Crystal	Space group	System	Theory	Remark	Result	observed
AuNiP	P4/nmm, No. 129	-	r²SCAN	doubtful: the cell is unstable against strain in DFT	c11 146.5 GPa; c12 114.4 GPa; c13 124.2 GPa; c33 221.8 GPa; c44 -35.63 GPa	-
TiCoCu	P4/nmm, No. 129	-	EAM (force field)	doubtful: it relaxed to a cell whose proportions differ from the given one's by over 8%	minimum optical phonon frequency ω_min at the Γ point (imaginary modes negative) 120.6 cm-1	-
CsHfCl3	P63/mmc	-	DFT-LDA	doubtful	density of states within about 0.2 eV of the Fermi energy 0.516 states/eV per atom	-
BaVNiP₂	I4̄m2, No. 119	biaxially strained by -2% in the (001) plane	GGA-PBEsol	-	energy relative to the unstrained structure 7.825 meV per atom; average in-plane stress (σxx + σyy)/2 (tensile > 0) -3.241 GPa	-
YZnGa	Imm2, No. 44	-1% [001] uniaxial strain	GGA-PBEsol	-	density of states within about 0.2 eV of the Fermi energy 0.630 states/eV per atom; energy relative to the unstrained structure 0.870 meV per atom; uniaxial stress (+ tensile, − compressive) -1.298 GPa	-
LaCoRhPt₃	Imma, No. 74	-	GGA-PBEsol	not the ground state	isotropic aggregate VS 2.305 km/s; Debye temperature derived from elastic moduli 298.0 K	-
monoclinic LaNbO₄	-	[100]–[010] shear strain: +2.25%	MS0	-	calculated smallest direct gap 4.424 eV	unstrained LaNbO4 (monoclinic fergusonite, C2/c): band gap = 4.35 eV (powder, UV-vis diffuse reflectance)
RaVF₆	R3̄m, No. 166	-	revM06	-	calculated electronic band gap 6.0 eV	-
Ru₄Rh₂NiAl₇	C2/m, No. 12	-	GGA-PBEsol	-	density of states within about 0.4 eV of the Fermi energy 0.335 states/eV per atom	-
Fe₅Sn₄Si	P4/mmm, No. 123	-	r²SCAN	-	magnetization M 0.6 Bohr magnetons per atom	-
Mn₂SnGe	I4mm, No. 107	+3% biaxial strain parallel to (001), zero out-of-plane strain	rev-vdW-DF2	-	density of states within about 0.2 eV of the Fermi energy 0.864 states/eV per atom; average Fermi velocity 1.289 10⁵ m/s	-
Hg₂PbTe₃	Cmc2₁, No. 36	-	PET-MAD-S 1.6+D3(BJ) (machine-learned potential)	-	minimum optical phonon frequency ω_min at the Γ point (imaginary modes negative) 16.35 cm-1	-
Ba₂AgB₂S₆	C2/m, No. 12	-	MACE-MPA-0 (machine-learned potential)	-	arithmetic mean of the Voigt and Reuss shear moduli 11.25 GPa; VRH Young's modulus 30.40 GPa; polycrystalline Poisson's ratio ν (Hill average) 0.351; longitudinal sound velocity vl (polycrystalline) 3.635 km/s; isotropic aggregate VS 1.741 km/s; Debye temperature derived from elastic moduli 201.3 K	-
CaY₂GaO	P4/mmm, No. 123	-	HSE	-	calculated electronic band gap 0.0 eV	-
BaLuP₂O₈	P3̄m1, No. 164	under an applied pressure of 4 GPa	TM	-	density of states within about 0.4 eV of the Fermi energy 0.754 states/eV per atom	-
C₅H₃I₂N	Fmm2, No. 42	-	PBEsol0	-	calculated smallest direct gap 5.204 eV	-
Ba2YLuAu2Te6	C2/m	-	GGA-PBEsol	without LO-TO splitting	highest phonon wavenumber at q = 0 (without LO–TO splitting) 161 cm-1	-
C5H4N2O3Te2	P-1	-	rVV10	doubtful	harmonic average of the effective mass of holes over crystal directions 1.708 m_0	-
Ta2Au2C	R-3m	-	r²SCAN	-	bulk modulus B 202 GPa	-
Cr6FeCoB4	Amm2	-1.6% biaxial strain in the (001) plane	PET-OMat-S (machine-learned potential)	-	atomic volume 9 Å³ per atom	-
BeZn₅Se₂Te₄	P3m1, No. 156	-	r²SCAN	-	theoretical density 5.420 g cm⁻³; avg. NN distance rNN 2.514 Å; cell parameter a 4.159 Å; unit cell dimension c 20.54 Å; mean distance between the beryllium site and the 4 closest atoms 2.505 Å	-
SrPbZrVO6	F-43m	-	HSE	-	magnetization M 0.1 Bohr magnetons per atom	-
RhCu7	Fm-3m	+2% biaxial strain in the (001) plane	GGA-PBEsol	-	calculated electronic band gap 0.0 eV	-
GaP	Pa3̄, No. 205	-	r2SCANh	-	calculated smallest direct gap 0.977 eV	GaP (phase not stated): smallest direct gap = 2.77 eV (4 K)
Sc2TiC2	C2/m	-	PET-OMat-S (machine-learned potential)	without LO-TO splitting	highest phonon wavenumber at q = 0 (without LO–TO splitting) 637 cm-1	-
Ag₂O₃	Fdd2, No. 43	[010]–[001] shear strain: +1.12%	GGA-PBEsol	-	energy relative to the unstrained structure 0.242 meV per atom; σ_shear 0.560 GPa	-
Cs₂CeI₆	P3̄m1, No. 164	-	SevenNet-0 (machine-learned potential)	without LO-TO splitting	highest phonon wavenumber at q = 0 (without LO–TO splitting) 129 cm-1	-
SrNiRuGe₂	I4̄m2, No. 119	biaxially strained by -0.8% in the (100) plane	PET-OMat-S (machine-learned potential)	-	atomic volume 19 Å³ per atom	-
LaPd₄Si	Cmmm, No. 65	-	DFT-LDA	-	density of states within about 0.2 eV of the Fermi energy 0.458 states/eV per atom	-
Pd₈Sn₃	C2/m, No. 12	-	r²SCAN	-	Debye temperature derived from elastic moduli 242.9 K	-
InB₅N₄P₂	P6̄m2, No. 187	-	rVV10	-	formation enthalpy 0.6 eV atom⁻¹	-
LiCo₃C	Pm3̄m, No. 221	-	MS-PBEl	-	magnetization M 0.9 Bohr magnetons per atom	-